Calculated properties

Compound	Symmetry	Method	Remark	Result	experimental value
yttrium oxyfluoride	Pnma	HSE06	-	electronic permittivity 3.00; refractive index 1.73; birefringence 0.120; reflectance below the gap 0.072; electronic polarisability 3.93 Å³ per formula unit	YOF (orthorhombic): refractive index = 1.76 (at 589 nm)
ScInO₃	Pnma	r²SCAN	has imaginary modes	electronic permittivity 4.48; refractive index 2.12; birefringence 0.054; reflectance below the gap 0.128; electronic polarisability 7.66 Å³ per formula unit; highest polar longitudinal frequency 728 cm-1	-
YZr₅O₁₂	P1	HSE06	-	electronic permittivity 4.97; refractive index 2.23; birefringence 0.267; reflectance below the gap 0.145; electronic polarisability 28.8 Å³ per formula unit	-
magnesium borohydride	P4₂nm	r²SCAN	has imaginary modes	electronic permittivity 2.62; refractive index 1.62; birefringence 0.014; reflectance below the gap 0.056; electronic polarisability 7.87 Å³ per formula unit; highest polar longitudinal frequency 2540 cm-1	-
manganese(II) phosphate fluoride	C2/c	r²SCAN+U and HSE06	-	electronic permittivity 2.82; ionic permittivity 11.9; refractive index 1.68; birefringence 0.022; reflectance below the gap 0.064; electronic polarisability 8.64 Å³ per formula unit	-
Y3Fe5O12	Ia-3d	r²SCAN+U and HSE06	-	electronic permittivity 4.60; ionic permittivity 11.3; refractive index 2.15; birefringence 0.000; reflectance below the gap 0.133; electronic polarisability 31.0 Å³ per formula unit	electronic permittivity = 4.84 (garnet), refractive index = 2.22 (single crystal, at 1153 nm)
VBO₄	I4̄	HSE06	-	electronic permittivity 3.23; refractive index 1.80; birefringence 0.016; reflectance below the gap 0.081; electronic polarisability 8.55 Å³ per formula unit	-
strontium germanate	C2/c	HSE06	-	electronic permittivity 2.96; refractive index 1.72; birefringence 0.045; reflectance below the gap 0.070; electronic polarisability 7.11 Å³ per formula unit	-
BaSn(OH)6	P21/c	HSE06	-	electronic permittivity 2.71; refractive index 1.65; birefringence 0.016; reflectance below the gap 0.060; electronic polarisability 12.6 Å³ per formula unit	-
KDyS₂	R3̄m	r²SCAN and r²SCAN+rVV10	-	electronic permittivity 4.52; ionic permittivity 6.52; refractive index 2.13; birefringence 0.258; reflectance below the gap 0.130; electronic polarisability 13.1 Å³ per formula unit	-
lanthanum aluminate	I4/mcm	r²SCAN	has imaginary modes	electronic permittivity 4.40; ionic permittivity 22.7; refractive index 2.10; birefringence 0.021; reflectance below the gap 0.126; electronic polarisability 6.92 Å³ per formula unit	LaAlO3 (phase not stated): electronic permittivity = 4, refractive index = 4.98 (at 299792 nm, at 1 THz)
MgNbRuIn	F4̄3m	r²SCAN	-	electronic permittivity 27.4; ionic permittivity 26.0; refractive index 5.24; birefringence 0.000; reflectance below the gap 0.462; electronic polarisability 14.4 Å³ per formula unit	-
Ho₃CuGeS₇	P6₃	HSE06	-	electronic permittivity 6.70; refractive index 2.59; birefringence 0.025; reflectance below the gap 0.196; electronic polarisability 37.8 Å³ per formula unit	-
La₃ONSe₂	C2/m	HSE06	-	electronic permittivity 5.79; refractive index 2.41; birefringence 0.076; reflectance below the gap 0.170; electronic polarisability 24.9 Å³ per formula unit	-
AgCrF₆	P1̄	r²SCAN+U and HSE06	-	electronic permittivity 3.14; ionic permittivity 3.87; refractive index 1.77; birefringence 0.221; reflectance below the gap 0.077; electronic polarisability 10.2 Å³ per formula unit	-
Ba2AgCuSe2F2	P-4m2	HSE06	-	electronic permittivity 4.95; refractive index 2.22; birefringence 0.298; reflectance below the gap 0.144; electronic polarisability 23.4 Å³ per formula unit	-
ZnGaPS	R3m	HSE06	-	electronic permittivity 6.86; refractive index 2.62; birefringence 0.059; reflectance below the gap 0.200; electronic polarisability 12.6 Å³ per formula unit	-
PdCrSbO₆	P4₂nm	r²SCAN+U and PBEsol+U	-	electronic permittivity 8.42; ionic permittivity 5.43; refractive index 2.90; birefringence 0.230; reflectance below the gap 0.238; electronic polarisability 16.4 Å³ per formula unit	-
KPt₂Se₃	R3̄m	r²SCAN and r²SCAN+rVV10	-	electronic permittivity 9.10; ionic permittivity 2.03; refractive index 3.02; birefringence 1.183; reflectance below the gap 0.252; electronic polarisability 26.0 Å³ per formula unit	-
LaMn3Cr4O12	Im-3	r²SCAN+U and HSE06	-	electronic permittivity 5.49; ionic permittivity 9.23; refractive index 2.34; birefringence 0.000; reflectance below the gap 0.161; electronic polarisability 29.1 Å³ per formula unit	-
lutetium niobate	P2/c	r²SCAN	-	electronic permittivity 4.69; ionic permittivity 13.0; refractive index 2.17; birefringence 0.076; reflectance below the gap 0.136; electronic polarisability 9.31 Å³ per formula unit	-
BaYAgSeS₂	Cmcm	r²SCAN and r²SCAN+rVV10	-	electronic permittivity 6.02; ionic permittivity 10.2; refractive index 2.45; birefringence 0.145; reflectance below the gap 0.177; electronic polarisability 22.6 Å³ per formula unit	-
Sr2YMoO6	C2/m	HSE06	-	electronic permittivity 4.34; refractive index 2.08; birefringence 0.011; reflectance below the gap 0.123; electronic polarisability 17.6 Å³ per formula unit	-
SiO2	Fd-3m	HSE06	-	electronic permittivity 1.98; refractive index 1.41; birefringence 0.000; reflectance below the gap 0.029; electronic polarisability 2.98 Å³ per formula unit	refractive index = 1.466 (high-temperature cristobalite (cubic), at 589 nm, high-temperature form); SiO2 (amorphous): electronic permittivity = 2.25; SiO2 (quartz (amethyst), P3121): size of the birefringence = 0.009 (single crystal)
ilmenite silver antimonate	-	r²SCAN	-	electronic permittivity 4.41; ionic permittivity 5.93; refractive index 2.10; birefringence 0.043; reflectance below the gap 0.126; electronic polarisability 8.78 Å³ per formula unit	-
Ga2Se3	I41md	r²SCAN and r²SCAN+rVV10	-	electronic permittivity 5.59; ionic permittivity 2.52; refractive index 2.36; birefringence 0.075; reflectance below the gap 0.164; electronic polarisability 19.8 Å³ per formula unit	Ga2Se3 (F-43m): refractive index = 2.7 (Wemple-DiDomenico fit to the index from reflectance below the gap); Ga2Se3 (phase not stated): electronic permittivity = 8.9
Sn4GeTe4Se	R3m	r²SCAN and r²SCAN+rVV10	-	electronic permittivity 40.4; ionic permittivity 277; refractive index 6.36; birefringence 0.387; reflectance below the gap 0.530; electronic polarisability 66.5 Å³ per formula unit	-
Mg2Ta2VO8	C2/c	r²SCAN+U and HSE06	-	electronic permittivity 4.06; ionic permittivity 8.62; refractive index 2.01; birefringence 0.066; reflectance below the gap 0.113; electronic polarisability 17.6 Å³ per formula unit	-
Al₃BN₄	Cm	r²SCAN	has imaginary modes	electronic permittivity 4.46; refractive index 2.11; birefringence 0.034; reflectance below the gap 0.128; electronic polarisability 9.50 Å³ per formula unit; highest polar longitudinal frequency 1022 cm-1	-
CuSnVS4	Imma	HSE06	-	electronic permittivity 8.74; refractive index 2.96; birefringence 0.231; reflectance below the gap 0.244; electronic polarisability 22.9 Å³ per formula unit	-
Ag2GeS3	Cc	HSE06	-	electronic permittivity 6.38; refractive index 2.53; birefringence 0.088; reflectance below the gap 0.187; electronic polarisability 20.4 Å³ per formula unit	-
InRuO4	P2/c	r²SCAN and HSE06	-	electronic permittivity 6.63; ionic permittivity 12.4; refractive index 2.58; birefringence 0.263; reflectance below the gap 0.194; electronic polarisability 10.9 Å³ per formula unit	-